When C2NbZr2 (C2/c, no. 15) is calculated with PBEsol, the volume per atom is 15 A^3/atom.
When Al3AsBP3 (Pmm2, no. 25) is calculated with r2SCAN, the volume per atom is 19 A^3/atom.
When Al2GaN4Sc (P4mm, no. 99) (at 2 GPa) is calculated with PBEsol, the volume per atom is 9 A^3/atom.
We ran PET-OMAD-S (machine-learned potential) on K2P2Pt (Cmcm, no. 63) and found that its volume per atom is 26 A^3/atom.
When AsIn (P6_3/mmc, no. 194) is calculated with MS1, the volume per atom is 23 A^3/atom. Experiment gives AsIn (F-43m) a volume of 27.79 Å³/atom (diffraction).
When CsF4KO2W (Cm, no. 8) is calculated with PBEsol, the volume per atom is 18 A^3/atom.
We ran PET-OMat-S+D3(BJ) (machine-learned potential) on Be3S5Se3Zn5 (P3m1, no. 156) and found that its volume per atom is 19 A^3/atom.
We ran MACE-MPA-0+D3(BJ) (machine-learned potential) on HfS6Zr2 (C2/m, no. 12) and found that its volume per atom is 22 A^3/atom.
When LiAgGa2Se4 (I-42m) is calculated with PBEsol, the volume per atom is 23 A^3/atom.
When Cu3In2O6Sc (C2/m, no. 12) is calculated with r2SCAN, the volume per atom is 13 A^3/atom.
We ran PBEsol on AlGa3N2Sb2 (Cmm2, no. 35) and found that its volume per atom is 18 A^3/atom.
We ran r2SCAN on LiSc2NbO6 (R3) (+1.5% biaxial strain in the (0001) plane) and found that its volume per atom is 12 A^3/atom.
When Al3Rh (P6_3/mmc, no. 194) is calculated with r²SCAN+rVV10, the volume per atom is 15 A^3/atom.
When PtSSn (Pca2_1, no. 29) is calculated with PET-MAD-S 1.6 (machine-learned potential), the volume per atom is 20 A^3/atom.
We ran PET-OMAD-S (machine-learned potential) on ordered Sc0.5Al0.5N (P3m1, no. 156) (-2.4% biaxial strain in the (0001) plane) and found that its volume per atom is 12 A^3/atom.
We ran PBEsol on NbP2Sb2Ti3 (P3m1, no. 156) and found that its volume per atom is 18 A^3/atom.